With DFT (PBEsol), we obtain for GaVC₂ (No. 186) a directionally averaged hole effective mass (harmonic mean) of 0.732 m₀.

Calculations on CsRbSn2Br6 (P4/mmm) with r2SCAN meta-GGA yield a computed minimum direct band gap of 0.678 eV.

With DFT-LDA, we obtain for 24R-silicon carbide (+1.2% (0001) biaxial strain) an average in-plane stress (σ_xx + σ_yy)/2 (tensile > 0) of 6.986 GPa.

With DFT (PBE), we obtain for ordered Ta₀.₅Nb₀.₅C (No. 166) a lattice parameter a of 3.169 Å, a lattice constant c of 31.04 Å, a ρ of 10.99 g/cc and a nearest-neighbor distance averaged over all atoms of 2.234 Å.

With PET-OMat-S+D3(BJ) (machine-learned potential), we obtain for ordered Ge₀.₅Si₀.₅O₂ (No. 65) a volume per atom of 9 Å^3/atom.

With PET-MAD-S 1.6 (machine-learned potential), we obtain for Ta₂TiCN₂ (No. 38) (remark: without LO-TO splitting) a highest phonon wavenumber at q = 0 (without LO–TO splitting) of 760 cm⁻¹.

Calculations on Ti₂TaCo₆Pt₃ (No. 25) with PET-OMat-S (machine-learned potential) yield a lowest optical-branch frequency at the BZ center (negative for an imaginary mode) of 83.19 cm⁻¹.

Calculations on In₃PAsSb (No. 44) (-0.75% (001) biaxial strain) with DFT (PBE) yield a lattice parameter a of 4.391 Å, a lattice constant b of 4.391 Å, a lattice constant c of 18.80 Å, a ρ of 5.240 g/cc, a nearest-neighbor distance averaged over all atoms of 2.668 Å and a shortest As–neighbor distance in the first coordination shell of 2.676 Å.

Calculations on Si₂CGe (No. 156) (-0.5% (0001) biaxial strain) with DFT (PBEsol) yield a lattice parameter a of 3.426 Å, a lattice constant c of 17.69 Å, a ρ of 3.900 g/cc, a nearest-neighbor distance averaged over all atoms of 2.048 Å, a shortest Ge–neighbor distance in the first coordination shell of 2.261 Å and a largest Ge–ligand distance in the first coordination shell of 2.383 Å.

With PBE0@PBE, we obtain for Sr₂LaRuO₆ (No. 148) (+3% (112̄0) biaxial strain) a magnetic moment per atom of 0.3 Bohr magnetons per atom.

Calculations on SrAg₂ZrS₄ (No. 35) with DFT (PBE) yield a B_0 of 42 GPa.

With PET-OMAD-S+D3(BJ) (machine-learned potential), we obtain for Ba2HfZrO6 (Fm-3m) (+1.5% uniaxial strain along [110]) a strain energy of 2.351 meV per atom and an axial stress under uniaxial loading (tensile positive) of 3.513 GPa.

With HSEsol, we obtain for NaH6SO6F (R3) a computed E_g of 6.4 eV.

Calculations on Cs₂BiPb₃ (No. 166) with SevenNet-l3i5 (machine-learned potential) yield a B_0 of 24 GPa.

Calculations on ScBi₂AlO₆ (No. 146) with DFT (PBE) (remark: doubtful) yield a directionally averaged hole effective mass (harmonic mean) of 1.899 m₀.

With EAM (force field), we obtain for Co₄PtNi₂Al (No. 166) a volume per atom of 12 Å^3/atom.

Calculations on CaCl2-type platinum(IV) oxide (+2.4% (001) biaxial strain) with PET-OMat-S (machine-learned potential) yield a strain energy of 12.26 meV per atom and an average in-plane stress (σ_xx + σ_yy)/2 (tensile > 0) of 7.096 GPa.

With r2SCAN meta-GGA, we obtain for RbZnFeF₆ (No. 74) a maximum local spin moment of 4.270 μ_B.

Calculations on Be₃Cu (No. 12) with DFT-LDA yield a volume per atom of 8 Å^3/atom.

With r2SCAN meta-GGA, we obtain for CaMg2Bi2 (P-3m1) a computed minimum direct band gap of 1.072 eV.

Calculations on MgCdHgTe₃ (No. 156) with PET-OMAD-S (machine-learned potential) yield a G_VRH of 9.75 GPa, a Hill-averaged Young's modulus of 26.91 GPa, an elastic stiffness c11 of 55.25 GPa, an elastic stiffness c12 of 31.10 GPa, an elastic stiffness c13 of 26.99 GPa and an elastic stiffness c33 of 56.63 GPa.

Calculations on CoZnO₃ (No. 148) (+1% strain applied along the [0001] axis) with PW91 yield a computed E_g of 0.0 eV.

Calculations on ordered Ba₀.₂₅Sr₀.₇₅Pb (No. 8) (-1% (001) biaxial strain) with DFT (PBE) yield a lattice parameter a of 10.27 Å, a lattice constant b of 9.384 Å, a lattice constant c of 6.837 Å, a ρ of 6.686 g/cc, a nearest-neighbor distance averaged over all atoms of 3.333 Å and a shortest Pb–neighbor distance in the first coordination shell of 3.132 Å.

Calculations on bcc iron (No. 229) with DFT (PBE) yield a lattice parameter a of 2.829 Å, a ρ of 8.192 g/cc and a nearest-neighbor distance averaged over all atoms of 2.450 Å. In the lab, it shows a = 2.866 Å (bcc, 293 K, high-purity iron) and a density of 7.8 g/cm³ (bcc).

With DFT (PBEsol), we obtain for a free-standing 2D crystal of bismuth telluride chloride (uniaxial strain of +0.8% parallel to the shortest primitive vector) (remark: without LO-TO splitting) a highest phonon wavenumber at q = 0 (without LO–TO splitting) of 191 cm⁻¹.

Calculations on MoNbCN (No. 160) with SevenNet-l3i5 (machine-learned potential) yield a heat of formation of -0.4 eV/atom.

Calculations on strontium titanium oxide (No. 38) (+1.5% strain applied along the [001] axis) with r2SCAN meta-GGA yield a volume per atom of 12 Å^3/atom. Measurements on unstrained SrTiO3 (Pm-3m) find a volume of 11.91 Å³/atom (diffraction).

Calculations on rubidium hydroxide (No. 63) with DFT-LDA yield a volume per atom of 15 Å^3/atom.

With DFT (PBEsol), we obtain for molybdenum a volume per atom of 15 Å^3/atom. Experimentally, it has a volume of 15.59 Å³/atom (diffraction).

Calculations on YNbO4 (P2/c) with DFT (PBEsol) yield a lowest optical-branch frequency at the BZ center (negative for an imaginary mode) of 142.7 cm⁻¹.

With PET-OMat-S (machine-learned potential), we obtain for CsCuI₃ (No. 194) a volume per atom of 39 Å^3/atom.

With PET-MAD-S 1.6 (machine-learned potential), we obtain for ordered In₀.₈Ga₀.₂P₀.₆Sb₀.₄ (No. 160) (+1.5% (0001) biaxial strain) a volume per atom of 29 Å^3/atom.